DFT results

When rhombohedral CsRb2SbF6 (space group R3, No. 146) is calculated with PBEsol, the ⟨ε∞⟩ is 2.377, the mean long-wavelength refractive index is 1.542 and the double refraction (ne − no) is -0.026. When tetragonal CdGa2O4 (space group P-42m, No. 111) (+2.4% biaxial strain in the (001) plane) is calculated with LDA, the ⟨ε∞⟩ is 4.045 and the mean long-wavelength refractive index is 2.011. When rhombohedral YSc2AlO6 (space group R3, No. 146) is calculated with r²SCAN, the ⟨ε∞⟩ is 3.819, the mean long-wavelength refractive index is 1.954 and the double refraction (ne − no) is -0.056. When rhombohedral BaAl2B2O7 (space group R32, No. 155) is calculated with r²SCAN, the ⟨ε∞⟩ is 2.404, the mean long-wavelength refractive index is 1.551 and the double refraction (ne − no) is -0.077. In experiments on BaAl2B2O7 (R32), the electronic permittivity is 2.3 (along c, square of the refractive index at the longest measured wavelength). We ran r²SCAN on Rb2HfCl2Br4 (space group C2/m) and found that its ⟨ε∞⟩ is 3.007 and its mean long-wavelength refractive index is 1.734. When monoclinic Al4SiGe3P4 (space group Cm, No. 8) is calculated with r²SCAN (remark: doubtful), the ⟨ε∞⟩ is 9.582 and the mean long-wavelength refractive index is 3.095. We ran r²SCAN on tetragonal LuNbS4 (space group I41/a, No. 88) (remark: doubtful) and found that its ⟨ε∞⟩ is 9.075 and its mean long-wavelength refractive index is 3.013. We ran LDA on monoclinic Cd3PCl3 (space group Pm, No. 6) (remark: doubtful) and found that its ⟨ε∞⟩ is 4.813 and its mean long-wavelength refractive index is 2.194.